| compound | symmetry | case | functional | remark | result | observed |
|---|---|---|---|---|---|---|
| TiMoCAs | P63mc | - | PET-MAD-S 1.6 (machine-learned potential) | without LO-TO splitting | top zone-centre optical mode 567 cm⁻¹ | - |
| WRu3Co2 | P-6m2 | - | SevenNet-0 (machine-learned potential) | without LO-TO splitting | top zone-centre optical mode 317 cm⁻¹ | - |
| MgHgSiGeAs4 | I-4 | - | optPBE-vdW | - | volume per atom 25.6 Å³ per atom | - |
| LiPd2Sn | Fm-3m | - | PBEsol | - | lowest q = 0 optical phonon frequency ν_opt (minus sign if imaginary) 119.9 cm⁻¹ | - |
| Ga2AlP2Bi | I-4m2 | - | r²SCAN | doubtful: the gap is so narrow that the bands may be inverted | mh* (harmonic average over directions) 0.092 m_e | - |
| HfZr3O8 | Pm | - | r²SCAN | - | mean Hf–neighbor distance (9 nearest neighbors) 2.271 Å; mean Zr–neighbor distance (9 nearest neighbors) 2.277 Å | - |
| MgLaNi2P2 | P-3m1 | - | SevenNet-l3i5 (machine-learned potential) | - | elastic tensor component C44 54.45 GPa; VRH Poisson's ratio 0.333; polycrystalline longitudinal sound velocity 5.724 km/s; transverse elastic wave velocity in the polycrystal 2.862 km/s; Debye temperature from elastic constants 378.7 K | - |
| half-Heusler YNiBi | - | - | PBEsol | doubtful: the gap is so narrow that the bands may be inverted | conduction-band effective mass 0.71 m_e | - |
| Ga4Se3S5 | P1 | - | r²SCAN | - | static εr 9.3 | - |
| TiPd7 | I4/mmm | +1.2% biaxial strain in the (100) plane | EAM (force field) | - | E_strained − E_unstrained 1.379 meV per atom; half-trace of the in-plane stress tensor (compression negative) 1.140 GPa | - |
| hafnium digermanide (HfGe2) | P6222 | - | PBEsol | - | volume per atom 17.2 Å³ per atom | HfGe2 (Cmcm): volume = 18.03 Å³/atom (diffraction) |
| red lead (Pb3O4) | Pbam | - | AM05 | - | calculated energy band gap 1.05 eV | Pb3O4 (P42/mbc): band gap = 2.1 eV (powder, optical) |
| Ta3Nb | Fm-3m | - | PET-OMAD-S (machine-learned potential) | - | volume per atom 17.6 Å³ per atom | - |
| Ag4CuAl5 | P4/mmm | on the lattice of Ru4CuAl5 | HSE06 | - | calculated energy band gap 0.00 eV | - |
| FeB-type titanium monosilicide | - | -0.5% biaxial strain in the (001) plane | BEEF-vdW | - | electronic DOS in a window of about ±0.2 eV centered on the Fermi energy 0.314 states/eV per atom; E_strained − E_unstrained 0.906 meV per atom; half-trace of the in-plane stress tensor (compression negative) -1.648 GPa | - |
| ScAgCuIn | F-43m | +2% biaxial strain in the (001) plane | r2SCAN+SOC | - | electronic DOS in a window of about ±0.2 eV centered on the Fermi energy 0.361 states/eV per atom; mean Fermi speed 6.134 10⁵ m/s; E_strained − E_unstrained 3.576 meV per atom; half-trace of the in-plane stress tensor (compression negative) 1.586 GPa | - |
| BaCa2La | P4/mmm | - | BLYP | doubtful: it relaxed to a cell whose proportions differ from the given one's by over 8% | electronic DOS in a window of about ±0.2 eV centered on the Fermi energy 1.321 states/eV per atom; mean Fermi speed 2.159 10⁵ m/s | - |
| Mn4ZnSSeTe3 | Cm | - | r²SCAN | not the ground state | mean Mn-site bond distance (CN = 4) 2.670 Å | - |
| MgGa2SiN4 | I-42m | +3% biaxial strain in the (001) plane | PBEsol | - | lowest q = 0 optical phonon frequency ν_opt (minus sign if imaginary) 200.8 cm⁻¹; orientation-averaged phonon thermal conductivity at 300 K 59.33 W m⁻¹ K⁻¹; κ_lat ⊥ c at 300 K 62.52 W m⁻¹ K⁻¹; mean phonon thermal conductivity κph at 300 K, excluding phonon-isotope scattering 62.48 W m⁻¹ K⁻¹ | - |
| RbNbO3 | R3m | - | HSE06+BSE | - | lowest direct exciton binding energy 0.876 eV; optical gap (lowest bright exciton) 4.117 eV; index of refraction at 589 nm (excitons included) 2.272 | - |
| MgLaAl2 | P4/mmm | - | HSE06 | without LO-TO splitting | top zone-centre optical mode 233 cm⁻¹ | - |
| Ba2AuCuAl6 | R-3m | - | r2SCAN+rVV10+SOC | - | electronic DOS in a window of about ±0.2 eV centered on the Fermi energy 0.316 states/eV per atom | - |
| ScPdCu2Ni2 | Imm2 | - | SCAN+rVV10 | - | calculated energy band gap 0.00 eV | - |
| CrAlS3 | Cmc21 | - | r2SCAN+rVV10 | without LO-TO splitting | top zone-centre optical mode 508 cm⁻¹ | - |